According to r2SCAN+rVV10, harmonic, LiBiS2 (#164) has a lowest optical phonon at Γ (negative if imaginary) by r2SCAN of 65 cm⁻¹, a highest phonon at Γ without the LO shift by r2SCAN of 315 cm⁻¹, a lowest phonon among the waves that double the cell (negative if imaginary) by r2SCAN of 19 cm⁻¹, a most imaginary phonon (negative, or 0 if there is none) by r2SCAN of 0 cm⁻¹, a top of the phonon spectrum by r2SCAN of 377 cm⁻¹ and a mean phonon frequency by r2SCAN of 160 cm⁻¹.
According to r2SCAN, Co2TiIn (#225) has a shear modulus of 90 GPa and a Young's modulus of 225 GPa.
At the r2SCAN+U level, Ti2WO6 (#31) shows a largest atomic moment of 0.86 μB, a magnetisation of 0.00 T and a lead of parallel spins over the best other order of -139 meV per magnetic atom.
According to r2SCAN, Fe2Co (#164) has a bulk modulus of 197 GPa.
According to r2SCAN, BaVSe4 (#7) has an energy of formation of -1.24 eV per atom.
When MoSi2 (I4/mmm) is measured, the volume is 13.42 Å³/atom (diffraction). At the r2SCAN level, alpha-MoSi2 (I4/mmm) shows a volume of 13.4 Å³ per atom.
At the r2SCAN level, the (0001) surface of MgBe8C3N2 (#164) shows an ionization potential of 3.49 eV.
At the r2SCAN level, GaRuO4 (#113) shows a largest atomic moment of 1.40 μB, a magnetisation of 0.00 T and a lead of parallel spins over the best other order of -146 meV per magnetic atom.
At the r2SCAN level, Ba3CaSi2O8 (#164) shows a bulk modulus of 91 GPa.
According to r2SCAN+U, the (010) surface of Mn2Fe3F13 (Cmmm) has a surface energy of 0.38 J/m².
At the HSE06 level, In3Te4Br (#9) shows a calculated least direct gap of 1.63 eV.
According to r2SCAN, CaAgCuCl4 (#62) has an energy of formation of -1.50 eV per atom.